Calculated properties

## Al4N4OZn (R3m, #160)
G₀W₀@r2SCAN results
G0W0-corrected r2SCAN minimum direct band gap: 4.96 eV
Eg,dir − Eg (G0W0 on r2SCAN): 0.00 eV

## MoPt2 (Immm, #71)
PBEsol results
phonon-limited electrical resistivity at 300 K in the lowest-resistivity direction: 8.90 μΩ·cm
resistivity anisotropy ρ_max/ρ_min: 2.79
resistivity due to phonon scattering at 77 K, calculated with Ziman's formula: 2.28 μΩ·cm
relative temperature coefficient of the electron-phonon resistivity, d(ln ρ)/dT, at 300 K: 0.359 % per K
electron mean free time in the Drude model at 300 K: 9.4 fs
Drude plasma frequency ωp from PBEsol: 6.06 eV

## O40Sn16Te7 (P1, #1)
HSE06 results
calculated energy gap: 0.51 eV

## AgB3O5 (Pna21, #33), temperature: 300
HSE06 results
lattice thermal conductivity (LTC) along the highest-LTC direction, HSE06-BTE, 300 K: 2.12 W/mK
Tr(κL)/3 of the isotope-pure crystal at 300 K from the phonon Boltzmann equation with HSE06: 1.60 W/mK
Γ_4ph/Γ_total of heat-carrying modes (300 K, BTE, HSE06): 16.8 %
phonon MFP at 50% of cumulative κL at 300 K from the HSE06 Boltzmann transport equation: 2.3 nm
lattice thermal conductivity along the a axis at 300 K from the Boltzmann transport equation with HSE06: 2.12 W/mK
HSE06 phonon thermal conductivity in the b direction at 300 K from Boltzmann transport theory: 1.31 W/mK

## S2SnTa (P63/mmc, #194)
r2SCAN results
volume per atom: 21.0 Å³/atom
experiment: volume = 20.49 Å³/atom (diffraction)

## BiTl2 (P-3m1, #164)
PBEsol results
crystal density: 11.51 g/cc
energy above the lowest-energy combination of other phases: 19 meV atom⁻¹
D(EF): 0.44 per eV per atom

## Al3MgP5Si (C2221, #20)
HSE06 results
calculated energy gap: 2.18 eV

## Nb4O5Ti (P4/mmm, #123)
PBEsol results
shear modulus: 156 GPa
Young's modulus E: 389 GPa